Relaxed structures from a DFT study of Cd on Ta's site in LiTaO3 (R3c)

They can include metastable forms and reference structures, such as a clean host or a free molecule. Learned potentials proposed many of the starting structures, and made any amorphous part.

A periodic cell (CdLi16O48Ta15, net moment 3 μB), relaxed in HSE06:
80
Lattice="5.1374 -8.8982 0 -5.1374 -8.8982 0 -5.1374 -2.9661 -9.201" pbc="T T T"
Li 0.003 -11.87 -9.108
Ta -5.137 -14.837 -8.506
Ta -7.741 -10.366 -8.466
Ta -2.571 -10.428 -8.464
Ta -5.098 -5.917 -8.466
O -4.237 -19.299 -7.657
O -1.717 -11.823 -7.656
O -4.314 -4.479 -7.66
O -4.087 -16.099 -7.531
O -6.759 -15.107 -7.538
O -1.591 -14.995 -7.466
O -4.561 -13.286 -7.54
O -6.767 -11.682 -7.46
O -4.246 -10.602 -7.525
O -1.909 -8.918 -7.473
O -7.052 -8.817 -7.528
O -4.108 -7.283 -7.522
Li -5.085 -17.726 -6.97
Li -7.663 -13.44 -6.981
Li -2.66 -13.349 -6.979
Li -5.136 -8.906 -6.925
Cd 0.002 -11.871 -6.267
Ta -2.538 -16.315 -6.198
Ta -5.153 -11.853 -6.197
Ta -2.574 -7.448 -6.198
O -3.6 -17.585 -5.235
O -3.164 -14.759 -5.216
O -6.171 -13.169 -5.208
O -3.52 -12.127 -5.232
O -5.752 -10.326 -5.216
O -3.583 -8.725 -5.209
O -0.918 -7.673 -5.212
O -6.062 -7.645 -5.209
O -3.14 -5.884 -5.241
O -0.967 -13.455 -5.075
O -0.883 -10.229 -5.085
O -3.271 -3.018 -5.083
Li 0.005 -5.94 -4.584
Li -2.532 -19.131 -4.535
Li -2.713 -10.437 -4.534
Li -5.007 -6.041 -4.54
Ta -5.138 -8.903 -3.89
Ta -2.646 -13.38 -3.813
Ta 0.02 -8.821 -3.811
Ta -2.503 -4.51 -3.811
O 0.902 -13.555 -3.007
O -1.909 -11.795 -3.007
O 1.018 -10.247 -3.001
O -4.534 -7.345 -2.952
O -1.641 -18.054 -2.947
O -4.277 -13.546 -2.903
O -4.093 -10.194 -2.941
O 0.688 -7.321 -2.905
O -1.542 -5.837 -2.9
O -1.648 -14.645 -2.801
O -1.581 -9.05 -2.807
O -1.9 -3.002 -2.811
Li 0.003 -11.874 -2.298
Li -2.577 -7.422 -2.201
Li 2.576 -7.43 -2.198
Li 0.005 -2.961 -2.201
Ta -0.011 -14.852 -1.58
Ta -2.568 -10.371 -1.581
Ta 2.588 -10.393 -1.58
Ta 0.004 -5.936 -1.504
O -3.57 -11.735 -0.7
O 1.909 -8.834 -0.706
O -3.461 -6.131 -0.702
O -1.001 -16.145 -0.624
O -0.603 -13.299 -0.631
O 1.555 -11.68 -0.622
O -0.935 -10.617 -0.622
O -3.191 -8.856 -0.625
O -0.982 -7.261 -0.597
O 1.645 -6.127 -0.598
O -0.651 -4.417 -0.6
O -0.929 -1.703 -0.623
Li -2.556 -13.359 -0.008
Li -0.001 -8.907 -0.008
Li -2.562 -4.447 -0.006

A periodic cell (CdLi16O48Ta15, charge -1, net moment 2 μB), relaxed in HSE06 with forces of up to 0.11 eV/Å left:
80
Lattice="5.1374 -8.8982 0 -5.1374 -8.8982 0 -5.1374 -2.9661 -9.201" pbc="T T T"
Li -7.685 -7.42 -9.17
Li 0.025 -11.854 -9.043
Ta -5.125 -14.822 -8.494
Ta -7.721 -10.354 -8.482
Ta -2.568 -10.426 -8.463
Ta -5.116 -5.924 -8.465
O -4.222 -19.341 -7.661
O -1.698 -11.808 -7.659
O -4.329 -4.488 -7.652
O -4.106 -16.131 -7.546
O -6.761 -15.101 -7.533
O -1.62 -15.036 -7.49
O -4.538 -13.3 -7.514
O -6.743 -11.687 -7.495
O -4.245 -10.595 -7.532
O -1.915 -8.91 -7.468
O -7.057 -8.826 -7.524
O -4.119 -7.282 -7.52
Li -5.077 -17.776 -6.977
Li -7.675 -13.415 -6.972
Li -5.159 -8.901 -6.926
Li -2.508 -13.35 -6.831
Ta -2.584 -16.299 -6.177
Cd 0.006 -11.893 -6.216
Ta -5.154 -11.847 -6.198
Ta -2.576 -7.429 -6.193
O -3.619 -17.63 -5.25
O -3.278 -14.825 -5.206
O -6.194 -13.153 -5.222
O -3.555 -12.097 -5.205
O -5.757 -10.313 -5.227
O -3.594 -8.714 -5.211
O -0.939 -7.666 -5.195
O -6.093 -7.627 -5.196
O -3.168 -5.872 -5.242
O -1.109 -13.369 -5.15
O -0.909 -10.202 -5.117
O -3.243 -3.024 -5.093
Li -5.121 -5.9 -4.607
Li -2.527 -19.126 -4.545
Li -5.089 -14.777 -4.517
Li -2.734 -10.421 -4.515
Ta -2.507 -13.364 -3.908
Ta -5.137 -8.874 -3.89
Ta 0.013 -8.838 -3.815
Ta -2.514 -4.506 -3.805
O 0.918 -13.547 -2.975
O 1.009 -10.264 -3.002
O -1.646 -18.054 -2.949
O -4.253 -13.597 -2.94
O -1.938 -11.786 -2.95
O -4.103 -10.182 -2.944
O -4.517 -7.354 -2.928
O 0.699 -7.366 -2.889
O -1.543 -5.839 -2.919
O -1.603 -14.669 -2.831
O -1.584 -9.058 -2.805
O -1.887 -3.002 -2.805
Li -5.08 -11.909 -2.263
Li -0.008 -11.876 -2.29
Li -2.532 -7.421 -2.164
Li 2.583 -7.417 -2.204
Ta -0.009 -14.846 -1.577
Ta -2.576 -10.377 -1.575
Ta 2.596 -10.392 -1.576
Ta 0.049 -5.896 -1.556
O -3.583 -11.732 -0.687
O 1.911 -8.835 -0.704
O -3.462 -6.115 -0.688
O -0.999 -16.137 -0.616
O -0.61 -13.292 -0.633
O 1.551 -11.676 -0.621
O -0.943 -10.606 -0.6
O -3.195 -8.845 -0.636
O -0.986 -7.229 -0.63
O 1.662 -6.121 -0.603
O -0.641 -4.406 -0.616
O -0.939 -1.692 -0.606
Li -2.548 -13.353 -0.016
Li -0.024 -8.865 -0.027

A periodic cell (CdLi16O48Ta15, charge -2, net moment 1 μB), relaxed in HSE06 with forces of up to 0.13 eV/Å left:
80
Lattice="5.1374 -8.8982 0 -5.1374 -8.8982 0 -5.1374 -2.9661 -9.201" pbc="T T T"
Li -5.139 -11.857 -9.186
Li -2.596 -7.463 -9.194
Li -0.024 -11.877 -8.986
Ta -5.149 -14.841 -8.487
Ta -7.726 -10.373 -8.467
Ta -2.585 -10.39 -8.478
Ta -5.099 -5.927 -8.48
O -1.691 -11.765 -7.656
O -4.373 -4.461 -7.663
O -4.214 -19.32 -7.647
O -4.115 -16.108 -7.504
O -6.773 -15.041 -7.527
O -1.612 -15.017 -7.505
O -4.517 -13.283 -7.549
O -6.709 -11.674 -7.481
O -4.231 -10.583 -7.518
O -7.039 -8.821 -7.535
O -1.935 -8.847 -7.523
O -4.118 -7.269 -7.524
Li -2.578 -13.323 -6.978
Li -5.115 -8.9 -6.925
Li -0.044 -8.966 -6.827
Li -2.644 -4.373 -6.822
Ta -2.548 -16.321 -6.202
Ta -5.126 -11.9 -6.175
Cd 0 -11.841 -6.171
Ta -2.545 -7.408 -6.178
O -3.554 -17.589 -5.214
O -3.131 -14.757 -5.219
O -6.049 -13.213 -5.185
O -3.455 -12.092 -5.241
O -5.739 -10.351 -5.205
O -0.761 -10.125 -5.153
O -3.562 -8.71 -5.205
O -6.054 -7.654 -5.223
O -0.923 -7.543 -5.212
O -3.191 -5.887 -5.226
O -3.254 -3.163 -5.162
O -1.012 -13.509 -5.132
Li -2.554 -10.392 -4.628
Li 2.566 -10.384 -4.592
Li -5.032 -6.059 -4.54
Li -0.043 -5.964 -4.491
Ta -5.141 -8.923 -3.895
Ta -0.037 -8.936 -3.904
Ta -2.598 -4.384 -3.905
Ta -2.62 -13.358 -3.81
O -1.891 -11.806 -2.97
O -4.533 -7.351 -2.952
O 0.637 -7.311 -2.956
O -1.629 -18.022 -2.928
O 0.891 -13.557 -2.949
O -4.249 -13.513 -2.911
O -4.112 -10.202 -2.921
O 1.017 -10.211 -2.929
O -1.556 -5.771 -2.921
O -1.644 -14.647 -2.798
O -1.629 -9.057 -2.83
O -1.908 -2.941 -2.838
Li 0.012 -11.861 -2.283
Li -2.56 -7.362 -2.273
Li 2.487 -7.404 -2.226
Li -0.028 -2.993 -2.182
Ta -0.002 -14.852 -1.577
Ta -2.571 -10.36 -1.581
Ta 2.578 -10.375 -1.579
Ta -0.043 -5.968 -1.604
O -3.561 -11.732 -0.69
O 1.903 -8.825 -0.684
O -3.459 -6.133 -0.688
O -0.994 -16.136 -0.615
O -0.605 -13.301 -0.609
O 1.562 -11.677 -0.61
O -0.93 -10.61 -0.622
O -3.194 -8.869 -0.602
O -1.002 -7.269 -0.621
O 1.622 -6.149 -0.642
O -0.632 -4.411 -0.636
O -0.933 -1.697 -0.623
Li -2.523 -4.437 -0.035

A periodic cell (CdLi16O48Ta15, charge +3, net moment 2 μB), relaxed in DD-RSH-CAM with forces of up to 0.36 eV/Å left:
80
Lattice="5.1374 -8.8982 0 -5.1374 -8.8982 0 -5.1374 -2.9661 -9.201" pbc="T T T"
Li -7.609 -16.205 -9.125
Li -5.169 -11.89 -9.118
O -0.619 -12.588 -8.636
Ta -2.594 -10.253 -8.609
Ta -5.191 -6.291 -8.597
Ta -5.093 -14.848 -8.466
Ta -7.712 -10.374 -8.402
O -1.641 -12.072 -7.847
O -4.154 -19.355 -7.533
O -4.036 -16.093 -7.497
O -6.739 -15.138 -7.508
O -4.555 -13.324 -7.456
O -4.084 -10.683 -7.481
O -1.922 -8.921 -7.458
O -7.013 -8.818 -7.466
O -4.101 -7.296 -7.467
O -1.482 -14.986 -7.375
O -6.682 -11.669 -7.412
Li -5.1 -17.808 -6.983
Li -2.698 -13.516 -6.918
Li -5.107 -8.973 -6.841
Li -7.294 -13.457 -6.709
Ta -2.52 -16.336 -6.151
Ta -5.06 -11.854 -6.163
Cd -0.016 -11.78 -6.2
Ta -2.532 -7.404 -6.134
O -3.129 -5.82 -5.255
O -3.573 -17.566 -5.168
O -3.109 -14.746 -5.197
O -3.457 -12.123 -5.169
O -5.674 -10.329 -5.187
O -6.132 -13.132 -5.141
O -0.822 -10.164 -5.112
O -3.539 -8.684 -5.132
O -6.065 -7.662 -5.112
O -0.914 -7.522 -5.148
O -3.257 -3.044 -5.061
O -0.895 -13.382 -5.045
Li -5.06 -14.817 -4.709
Li -7.608 -10.214 -4.706
Li -2.587 -10.435 -4.561
Li -5.017 -6.027 -4.551
Ta -0.125 -8.929 -3.98
Ta -5.087 -8.909 -3.879
Ta -2.632 -13.393 -3.772
Ta -2.469 -4.483 -3.752
O 0.944 -13.566 -2.955
O 0.966 -10.262 -2.957
O -1.585 -18.105 -2.859
O -4.253 -13.569 -2.855
O 0.703 -7.38 -2.883
O -1.593 -14.644 -2.806
O -1.991 -11.837 -2.845
O -4.14 -10.177 -2.794
O -1.608 -9.09 -2.778
O -4.541 -7.416 -2.806
O -1.554 -5.843 -2.84
O -1.886 -3.007 -2.713
Li -5.105 -11.854 -2.596
Li -2.482 -16.372 -2.511
Li -0.094 -11.908 -2.257
Li -2.604 -7.46 -2.153
Ta 2.352 -10.334 -1.698
Ta 0.018 -6.147 -1.661
Ta 0.028 -14.789 -1.567
Ta -2.532 -10.346 -1.53
Li -4.994 -8.681 -0.946
O 1.911 -8.809 -0.707
O -1.002 -16.094 -0.601
O -0.592 -13.285 -0.592
O 1.542 -11.666 -0.592
O -3.131 -8.817 -0.582
O -0.942 -7.272 -0.553
O -3.481 -6.15 -0.619
O -0.716 -4.511 -0.577
O -0.945 -10.63 -0.548
O 1.627 -6.068 -0.526
O -3.661 -11.552 -0.409
O -1.064 -1.668 -0.356
Li 2.445 -13.402 -0.025

A periodic cell (CdLi16O48Ta15, charge -1, net moment 2 μB), relaxed in DD-RSH-CAM with forces of up to 0.14 eV/Å left:
80
Lattice="5.1374 -8.8982 0 -5.1374 -8.8982 0 -5.1374 -2.9661 -9.201" pbc="T T T"
Li -7.684 -7.419 -9.173
Li 0.026 -11.854 -9.06
Ta -5.125 -14.822 -8.497
Ta -7.719 -10.35 -8.484
Ta -2.575 -10.421 -8.467
Ta -5.112 -5.931 -8.468
O -4.216 -19.338 -7.677
O -1.708 -11.802 -7.681
O -4.326 -4.498 -7.671
O -4.095 -16.112 -7.547
O -6.749 -15.121 -7.534
O -1.605 -15.045 -7.482
O -4.562 -13.302 -7.512
O -6.743 -11.671 -7.488
O -4.238 -10.608 -7.528
O -1.928 -8.92 -7.455
O -7.069 -8.827 -7.522
O -4.109 -7.27 -7.516
Li -5.071 -17.773 -6.982
Li -7.675 -13.419 -6.98
Li -5.16 -8.902 -6.93
Li -2.51 -13.349 -6.839
Cd -0.006 -11.905 -6.263
Ta -2.584 -16.3 -6.181
Ta -5.161 -11.847 -6.197
Ta -2.568 -7.43 -6.192
O -3.628 -17.616 -5.252
O -3.265 -14.832 -5.2
O -6.203 -13.136 -5.22
O -3.569 -12.114 -5.201
O -5.742 -10.317 -5.221
O -3.599 -8.694 -5.205
O -0.946 -7.678 -5.191
O -6.108 -7.64 -5.191
O -3.148 -5.874 -5.24
O -1.115 -13.362 -5.138
O -0.906 -10.236 -5.085
O -3.269 -3.011 -5.071
Li 0.013 -14.796 -4.613
Li -2.526 -19.113 -4.542
Li -5.077 -14.769 -4.522
Li -2.751 -10.425 -4.516
Ta -2.502 -13.364 -3.912
Ta -5.137 -8.873 -3.894
Ta 0.016 -8.823 -3.812
Ta -2.5 -4.514 -3.804
O 0.937 -13.559 -2.976
O 1.012 -10.237 -2.997
O -1.634 -18.067 -2.946
O -4.25 -13.61 -2.932
O -1.96 -11.791 -2.943
O -4.095 -10.164 -2.942
O -4.535 -7.358 -2.925
O 0.692 -7.366 -2.878
O -1.536 -5.832 -2.914
O -1.598 -14.652 -2.824
O -1.572 -9.066 -2.803
O -1.902 -3.009 -2.801
Li -5.08 -11.91 -2.267
Li -0.007 -11.875 -2.295
Li -2.531 -7.426 -2.163
Li 2.588 -7.413 -2.206
Ta -0.005 -14.844 -1.579
Ta -2.575 -10.378 -1.576
Ta 2.595 -10.39 -1.578
Ta 0.05 -5.894 -1.555
O -3.589 -11.722 -0.694
O 1.924 -8.832 -0.709
O -3.465 -6.126 -0.693
O -1.007 -16.114 -0.616
O -0.592 -13.295 -0.631
O 1.546 -11.658 -0.618
O -0.954 -10.622 -0.599
O -3.175 -8.846 -0.637
O -0.99 -7.217 -0.627
O 1.652 -6.127 -0.599
O -0.626 -4.409 -0.613
O -0.952 -1.709 -0.604
Li -2.544 -13.356 -0.02
Li -0.03 -8.865 -0.03

A periodic cell (CdLi16O48Ta15, charge -2, net moment 1 μB), relaxed in DD-RSH-CAM with forces of up to 0.15 eV/Å left:
80
Lattice="5.1374 -8.8982 0 -5.1374 -8.8982 0 -5.1374 -2.9661 -9.201" pbc="T T T"
Li -7.64 -7.431 -9.197
Li -2.564 -7.434 -9.196
Li 0.031 -11.89 -8.996
Ta -5.122 -14.843 -8.49
Ta -7.726 -10.358 -8.482
Ta -2.579 -10.408 -8.466
Ta -5.114 -5.95 -8.485
O -4.214 -19.365 -7.675
O -1.719 -11.788 -7.668
O -4.373 -4.494 -7.666
O -4.119 -16.123 -7.525
O -6.763 -15.095 -7.547
O -1.617 -15.063 -7.509
O -4.56 -13.304 -7.515
O -6.741 -11.672 -7.483
O -4.242 -10.601 -7.528
O -1.958 -8.879 -7.481
O -7.071 -8.832 -7.53
O -4.118 -7.264 -7.512
Li -2.597 -4.483 -6.962
Li -5.15 -8.887 -6.936
Li -2.485 -13.36 -6.842
Li -0.027 -9.022 -6.835
Ta -2.583 -16.304 -6.18
Ta -5.15 -11.865 -6.195
Cd -0.04 -11.882 -6.198
Ta -2.537 -7.399 -6.176
O -3.182 -5.834 -5.257
O -3.574 -17.606 -5.218
O -3.263 -14.833 -5.213
O -6.196 -13.13 -5.209
O -3.544 -12.098 -5.214
O -5.73 -10.318 -5.223
O -3.569 -8.679 -5.194
O -6.089 -7.645 -5.208
O -0.95 -7.546 -5.179
O -1.129 -13.398 -5.143
O -0.756 -10.138 -5.149
O -3.252 -2.995 -5.082
Li -2.556 -10.389 -4.599
Li -5.123 -5.916 -4.647
Li -2.491 -19.114 -4.523
Li 0.078 -5.978 -4.49
Ta -2.514 -13.368 -3.907
Ta -0.034 -8.964 -3.909
Ta -5.114 -8.895 -3.899
Ta -2.51 -4.506 -3.806
O -1.621 -18.069 -2.953
O -4.252 -13.614 -2.95
O 0.931 -13.545 -2.972
O -1.953 -11.815 -2.933
O -4.111 -10.176 -2.923
O 1.038 -10.24 -2.947
O -4.536 -7.362 -2.929
O 0.63 -7.364 -2.916
O -1.571 -5.822 -2.896
O -1.607 -14.663 -2.82
O -1.607 -9.1 -2.827
O -1.907 -3.011 -2.8
Li -0.006 -11.873 -2.29
Li 2.52 -7.445 -2.287
Li -2.519 -7.443 -2.175
Li 0.036 -3.057 -2.229
Ta -0.013 -14.859 -1.584
Ta -2.572 -10.387 -1.585
Ta 2.588 -10.385 -1.58
Ta 0.063 -5.964 -1.601
O -3.578 -11.73 -0.684
O 1.93 -8.829 -0.701
O -3.469 -6.137 -0.694
O -0.994 -16.114 -0.598
O -0.585 -13.3 -0.63
O 1.558 -11.66 -0.599
O -0.945 -10.628 -0.611
O -3.17 -8.864 -0.626
O -0.994 -7.236 -0.63
O 1.656 -6.149 -0.616
O -0.597 -4.43 -0.641
O -0.947 -1.714 -0.612
Li -0.034 -8.878 -0.048
